Simulation summary

We ran r²SCAN on wurtzite-derived beta-GaCuO₂ and found that its average volume per atom is 11.9 Å3/atom. When it is measured, the volume is 11.90 Å³/atom (293 K, diffraction). We ran r²SCAN on GaCo₂B (P6̄m2) and found that its average volume per atom is 10.2 Å3/atom. We ran r²SCAN+U on V₅Mg₆CaO₁₂ (Cm) and found that its average volume per atom is 10.0 Å3/atom. When NbRhO₄ (P2₁) is calculated with r²SCAN, the average volume per atom is 11.2 Å3/atom.